First-principles data

crystal & space group & system & expt. & theory & remark & result \\
\hline
monoclinic Mo$_4$Se$_5$Te$_3$ & Pm, no. 6 & (001)-plane biaxial strain: -0.5% & - & PBE+D3(BJ) & - & energy relative to the unstrained cell 0.640 meV/atom; mean in-plane stress, positive in tension -0.963 GPa \\
TaV3O8 & Amm2 & +1% uniaxial strain along [010], other dimensions held & - & PBEsol & - & net moment 0.33 μB/atom \\
TaNi2 & I4/mmm & at 9 GPa & TaNi2 (I4/mmm) at ambient pressure: volume = 13.23 Å³/atom (diffraction) & PBE & - & volume 12.7 Å³/atom \\
rhombohedral Cd$_5$ZnS$_6$ & R3, no. 146 & (0001)-plane biaxial strain: -2% & - & PBE+D3(BJ) & - & hole mass (harmonic mean over directions) 0.362 m_e \\
roquesite (CuInS$_2$) & - & (001)-plane biaxial strain: +1% & - & PBE & - & strain normal to the (001) plane -1.288 % \\
rhombohedral Mo$_6$NiS$_8$ & R-3, no. 148 & at a pressure of 12 GPa & - & LDA & - & calculated band gap 0.00 eV \\
InGa2SbBi2 & P3m1 & -0.75% biaxial strain in the (0001) plane & - & PBEsol & - & calculated band gap 0.00 eV \\
rhombohedral Ba$_4$MnRe$_2$O$_{12}$ & R-3m, no. 166 & - & - & PBE+U & - & volume 14.4 Å³/atom \\
InAlPSb & P3m1 & - & - & PBE & - & volume 28.2 Å³/atom \\
tetragonal RuCuAl$_4$ & P4/mmm, no. 123 & (001)-plane biaxial strain: +2% & - & MACE-MPA-0 (machine-learned potential) & - & volume 17.1 Å³/atom \\
monoclinic Ga$_3$B$_3$N$_5$As & Cm, no. 8 & - & - & PBE & - & mean electron mass 0.35 m_e \\
GaAlSb2 & P3m1 & +1.5% uniaxial strain along [1-100] & - & LDA & doubtful: the gap is so narrow that the bands may be crossed or inverted & calculated smallest direct gap 0.053 eV \\
hexagonal TiSiC$_2$ & P6$_3$mc, no. 186 & (0001)-plane biaxial strain: +3% & - & PBE & - & volume 12.4 Å³/atom \\
hexagonal MnB$_2$ & P6/mmm, no. 191 & at a pressure of 10 GPa & MnB2 (P6/mmm) at ambient pressure: ordered moment = 2.6 μB (for Mn, 77 K) & PBEsol & - & density of states within about 0.4 eV of the Fermi level 0.277 states/eV per atom; largest spin moment on one atom 2.056 μB \\
C15 ZrZn$_2$ & Fd-3m, no. 227 & - & - & r2SCAN+SOC & without LO-TO splitting & top optical phonon 268 cm-1 \\
tetragonal Sr$_2$ZrTiO$_6$ & I4/m, no. 87 & ε_[110] = -2.25%, uniaxial & - & r2SCAN & doubtful & mean electron mass 0.82 m_e \\
orthorhombic SrHfBi$_2$Sb$_2$ & Aem2, no. 39 & - & - & PBEsol & - & volume 29.2 Å³/atom \\
rhombohedral InGa$_2$AlO$_6$ & R3, no. 146 & - & - & PBEsol & - & lattice constant a 5.088 Å; lattice constant c 13.48 Å; density 6.218 g/cm³; mean distance to the nearest neighbour 1.935 Å; shortest distance from O to its first shell of neighbours 1.898 Å; longest distance from O to its first shell of neighbours 2.273 Å \\
Na2BiSbO6 & R3 & -1% biaxial strain in the (0001) plane & - & PBE & doubtful & hole mass (harmonic mean over directions) 7.001 m_e \\
Ge4SSeTe2 & Pm & - & - & SCAN & doubtful: it includes the strain energy of another functional's geometry & energy of formation -0.09 eV/atom \\
Hf3Ta2 & P3m1 & - & - & PET-OMAD-S (machine-learned potential) & - & volume 20.0 Å³/atom \\
monoclinic W$_3$NbSi$_8$ & C2/m, no. 12 & - & - & LAK & doubtful: it includes the strain energy of another functional's geometry & energy of formation -0.24 eV/atom \\
hexagonal MoReS$_2$Se$_2$ & P-6m2, no. 187 & - & - & r2SCAN+D3(BJ) & - & energy of formation -0.58 eV/atom \\
cubic Au$_3$Cd & Fm-3m, no. 225 & - & - & PET-OMat-S (machine-learned potential) & - & lowest optical phonon at the zone centre (negative if imaginary) 71.61 cm⁻¹ \\